Computed values

Task: estimate the OFR2 result for wurtzite MgTe [P63mc].
Answer: formation energy -0.93 eV per atom
In experiments on it, the formation enthalpy is -208 kJ/mol (powder, tabulated experimental enthalpy).

Q: What does r2SCAN+D4 give for rutile MnF2 [P42/mnm] (remark: in its own antiferromagnetic order)?
A: The magnetic moment per atom is 0.00 μ_B/atom.

Task: estimate the LC-ωPBE result for Ba2SmInSe5 (barium samarium indium selenide) [Cmc21, #36] (lattice parameters and atomic positions from r2SCAN+rVV10) (remark: 4f levels left out).
Answer: theoretical energy band gap 6.54 eV

Q: What does OFR2 give for cuprostibite (dicopper antimonide)?
A: The volume is 15.8 A^3/atom.
As measured, it has a volume of 16.28 Å³/atom (diffraction).

Task: estimate the G₀W₀@r2SCAN, plus r2SCAN's shift by spin-orbit coupling result for wurtz-kesterite SnZnLi2Se4 (r²SCAN-relaxed geometry).
Answer: theoretical energy band gap 3.01 eV
Experiment gives it a band gap of 2.0 eV (powder, diffuse reflectance).

Task: estimate the optB86b-vdW result for GdCd4O10B3 [Cm, #8].
Answer: unit-cell parameter a 7.948 angstrom, b-axis length 15.750 angstrom, lattice constant c 3.531 angstrom and β angle 99.89 degrees

Task: estimate the B3LYP result for thortveitite-type manganese pyrophosphate (remark: in its own antiferromagnetic order).
Answer: magnetic moment per atom 0.00 μ_B/atom

Task: estimate the PBE0 result for CsYHgSe3 (cesium yttrium mercury selenide) [Cmcm, #63] (lattice parameters and atomic positions from r2SCAN+rVV10).
Answer: theoretical energy band gap 3.01 eV
In experiments on CsYHgSe3 (Cmcm), the optical gap is 2.54 eV (orthorhombic, single crystal, (001) face).

Task: estimate the B3LYP result for NaInTe2 (sodium indium telluride) [I4/mcm, #140].
Answer: unit-cell parameter a 8.633 angstrom and lattice constant c 7.412 angstrom
When it is measured, a = 8.33, c = 7.27 Å.

Q: What does r2SCAN+rVV10 give for barium zinc pyrophosphate (BaZnP2O7) [P-1, #2]?
A: The formation energy is -2.67 eV per atom.

Task: estimate the DFT (PBEsol) result for Heusler SnVNi2 [Fm-3m, #225].
Answer: unit-cell parameter a 5.971 angstrom
As measured, SnVNi2 (Fm-3m) has a = 6.04 Å (L2_1).

Task: estimate the r2SCAN+rVV10, at 300 K with vibrations result for B2 cesium iodide.
Answer: volume 48.4 A^3/atom
When it is measured, the volume is 47.62 Å³/atom (diffraction).

Q: What does rVV10 give for ZnTe [F-43m]?
A: The unit-cell parameter a is 6.205 angstrom.
When it is measured, a = 6.101 Å (powder, X-ray diffraction).

Task: estimate the r2SCAN+D3 result for MoAg2I4O14 [C2/c, #15].
Answer: volume 14.4 A^3/atom
When it is measured, the volume is 14.80 Å³/atom (293 K, diffraction).

Task: estimate the PBE+U result for almandine (Al2Fe3Si3O12).
Answer: volume 9.9 A^3/atom
In the lab, it shows a volume of 9.54 Å³/atom (100 K, diffraction).

Q: What does optB88-vdW give for rhodium silicide (RhSi) [P21/c, #14]?
A: The formation energy is -0.68 eV per atom.
As measured, RhSi (P213) has a formation enthalpy of -122.17 kJ/mol.